DFT results

BaNbMnAs2 in I-4m2, No. 119 by MS2 -> calculated energy band gap 0.00 eV
MoV3O8 in C2/m by DFT-PBEsol -> formation energy from the elements -2.31 eV atom⁻¹
CoTa2O6 in C2/m, No. 12, -0.8% biaxial strain parallel to (001) by DFT-PBEsol (remark: doubtful) -> calculated energy band gap 0.16 eV [experiment: unstrained CoTa2O6 (trirutile, P42/mnm): band gap 3.22 eV (powder, UV-Vis diffuse reflectance)]
Ni3TeO6 in R3, No. 146 by DFT-PBEsol -> largest local magnetic moment (spin contribution) 1.448 μ_B [experiment: ordered moment 1.93 μB (for Ni, 1.5 K, neutron powder diffraction)]
LiNbO2 in P-3m1, No. 164 by DFT-PBE -> formation energy from the elements -1.95 eV atom⁻¹
LiPdGa2 in Fm-3m, No. 225, external pressure of 5 GPa by DFT-PBEsol -> V/N 13.5 A^3/atom [experiment: LiPdGa2 (Fm-3m) at ambient pressure: volume 13.87 Å³/atom (diffraction)]
CuZr in Cm, No. 8, +1.5% biaxial strain parallel to (010) by DFT-PBEsol -> lattice constant a 6.532 Å, length of lattice vector b 8.042 Å, cell length c 5.381 Å, D_calc 7.505 g/cc, average distance from each atom to its closest neighbor 2.606 Å, shortest Zr–X distance (X in the first shell) 2.677 Å [experiment: unstrained CuZr (amorphous, metallic glass): density 7.33 g/cm³]
TiRh3Al6 in Amm2, No. 38, external pressure of 5 GPa by DFT-PBEsol -> V/N 13.7 A^3/atom
WSeTe, nanosheet by PBEsol+SOC -> electron affinity (EA) 3.69 eV
HfCl4 in P2/c, No. 13, uniaxial ε_[001] = +1%, ε_⊥ = 0 by PBE+D3(BJ) -> average distance from each atom to its closest neighbor 2.386 Å, shortest Cl–X distance (X in the first shell) 2.317 Å, maximum first-shell Cl–neighbour separation r_max 2.647 Å
Si3P4 in P31c, No. 159 by PBE+D3 -> calculated minimum direct band gap 0.822 eV
ordered Sn0.25Ge1.75Pb in Cm, No. 8 by MACE-MPA-0 (machine-learned potential) -> V/N 30.2 A^3/atom
Ta5CB4 in R-3m, No. 166, external pressure of 3 GPa by SevenNet-0 (machine-learned potential) -> V/N 12.1 A^3/atom
La2CdMoO6 in R-3, No. 148 by DFT-PBEsol -> net magnetic moment μ 0.20 μB/atom
In2Ga2N3F3 in R3 by PET-MAD-S 1.6 (machine-learned potential) -> G_Hill 46.49 GPa, VRH-averaged elastic modulus E 119.8 GPa, c11 265.0 GPa, c12 112.0 GPa, c13 26.69 GPa, c33 108.4 GPa
Cs2MgCoF6 in P4/mmm, No. 123 by DFT-r2SCAN -> net magnetic moment μ 0.00 μB/atom
BeZnSeTe in P3m1 by DFT-PBEsol -> V/N 22.4 A^3/atom
BaSnHf2O6 in Pmm2 by DFT-PBEsol (remark: doubtful) -> harmonic mean of the directional hole effective masses 2.312 m₀
ordered Sn0.375Si0.125Ge0.5 in P3m1, No. 156, -1.5% biaxial strain parallel to (11-20) by DFT-PBE -> average in-plane stress (tensile positive) -1.183 GPa
Zn2STe in P3m1, -2.25% biaxial strain in the (11-20) plane, other dimensions held by Stillinger-Weber (force field) -> strain energy per atom 17.00 meV/atom, average in-plane stress (tensile positive) -5.271 GPa
CrVO3 in R-3 by MACE-MPA-0 (machine-learned potential) -> G_Hill 78.02 GPa, VRH-averaged elastic modulus E 208.5 GPa, c11 324.2 GPa, c12 171.0 GPa, c13 159.7 GPa, c33 284.2 GPa
Nb5MoN6 in P-6m2, No. 187 by MACE-MPA-0 (machine-learned potential) (remark: without LO-TO splitting) -> highest Γ-point phonon frequency 584 cm-1
CdSMoO6, nanosheet by DFT (LDA) -> electron affinity (EA) 6.15 eV
Li4TiCO6 in C2, No. 5, -3% biaxial strain parallel to (001) by DFT-PBEsol (remark: doubtful) -> CBM effective mass 2.54 m₀